Calculated properties

SevenNet-l3i5 (machine-learned potential) gives tetragonal Ga4P3As (P-4m2) (-1.6% biaxial strain in the (001) plane) (remark: without LO-TO splitting) a top zone-centre optical mode of 336 cm-1. LDA gives BiSe (P63mc) (remark: doubtful: it includes the strain energy of another functional's geometry) an E_f of 0.01 eV per atom. As measured, BiSe (P-3m1) has a formation enthalpy of -46.1 kJ/mol, or -0.2389 eV/atom (298.15 K). LDA predicts that α-nickel(II) sulfide (+2% uniaxial strain along [1-100]) has a N(E) within ~0.2 eV of E_F of 0.601 states/eV per atom, an energy relative to the unstrained structure of 1.456 meV atom⁻¹ and a uniaxial stress (tension positive) of 1.897 GPa. PBEsol predicts that orthorhombic silica (Ima2) has a mass density of 1.826 g/cc and a nearest-neighbor distance averaged over all atoms of 1.615 angstrom. As measured, SiO2 (crystalline silica) has a density of 2.66 g/cm³. PET-OMat-S (machine-learned potential) predicts that Ta3Mo2CrN6 (C2/m) (-2.25% biaxial strain in the (001) plane, other dimensions held) has an energy relative to the unstrained structure of 23.48 meV atom⁻¹ and an average in-plane stress (tensile positive) of -17.52 GPa. PBE predicts that orthorhombic CdInAlO4 (Imma) (+2.25% shear strain between [001] and [100]) has a calculated band gap E_g of 1.41 eV. PBE+U gives orthorhombic Au2MnO3 (Pmmn) a lattice constant a of 4.661 angstrom, a lattice constant b of 10.39 angstrom and a cell parameter along the c axis of 3.403 angstrom. PBE+D3(BJ) predicts that demicheleite-(Br) (BiSBr) (Pnma) (-1.5% biaxial strain in the (100) plane) has a calculated lowest direct bandgap of 2.038 eV. In the lab, BiSBr (Pnma) shows a smallest direct gap of 1.97 eV (nanostructure, diffuse reflectance). PBEsol predicts that cubic SRO (Pm-3m) has a net magnetization of 0.30 μB per atom. As measured, SrRuO3 (Pnma) has a saturation moment per atom of 0.32 μB. PBE+U gives Cs2RbNi2F7 (I4/mmm) a maximum spin magnetic moment on a single atom of 1.830 Bohr magnetons. PBE+D3(BJ) predicts that hexagonal TiMoS4 (P-6m2) (at 2 GPa) has a DOS(E_F) of 0.284 states/eV per atom. PBE predicts that Ti2NP (R-3m) has a N(E) within ~0.2 eV of E_F of 0.395 states/eV per atom and a ⟨v_F⟩ of 2.835 10⁵ m/s. LDA gives lonsdaleite (carbon) (P6_3/mmc) (+2% biaxial strain in the (0001) plane, other dimensions held) a conduction-band effective mass of 0.38 m_0. Measurements on unstrained C (diamond, Fd-3m) find an electron mass of 0.386 m_e (single crystal, conductivity, time-resolved cyclotron resonance). LDA gives rock-salt tin selenide (+1.5% biaxial strain in the (001) plane, other dimensions held) a calculated band gap E_g of 0.00 eV. When unstrained SnSe (Pnma) is measured, the band gap is 0.88 eV (polycrystal, 95% dense, UV-Vis-NIR reflectance). PBE predicts that orthorhombic Pd2InSb (Pmma) (+2% biaxial strain in the (010) plane, other dimensions held) has a N(E) within ~0.2 eV of E_F of 0.495 states/eV per atom, an energy relative to the unstrained structure of 10.75 meV atom⁻¹ and an average in-plane stress (tensile positive) of 3.870 GPa. revTPSS predicts that Au2CuIn (Pmmm) (remark: doubtful: it includes the strain energy of another functional's geometry) has an E_f of -0.10 eV per atom.